Experiment gives LaNbO4 (monoclinic fergusonite, C2/c) a band gap of 4.35 eV (powder, UV-vis diffuse reflectance). Experiment gives LaNbO4 (monoclinic, C2/c) a density of 5.906 g/cm³ (powder, X-ray density, XRD unit cell).
Q: What does PBE0 give for LaNbO4 [I41/a]?
A: The theoretical least direct gap is 6.63 eV and the density is 5.81 g/cm³.

Task: estimate the r2SCAN meta-GGA result for Ca3FeAs3 [Pnma].
Answer: largest atomic moment 3.32 μB, magnetisation 0.00 T and lead of parallel spins over the best other order -272 meV per magnetic atom

Q: What does r2SCAN+D4 give for monoclinic YCl2 [C2/m]?
A: The volume is 26.0 Å³/atom.

Q: What does r2SCAN+rVV10 give for triclinic KNb2Cl11 [P-1]?
A: The density is 2.76 g/cm³, the energy above competing phases is 1 meV/atom and the cohesive energy is 3.77 eV/atom.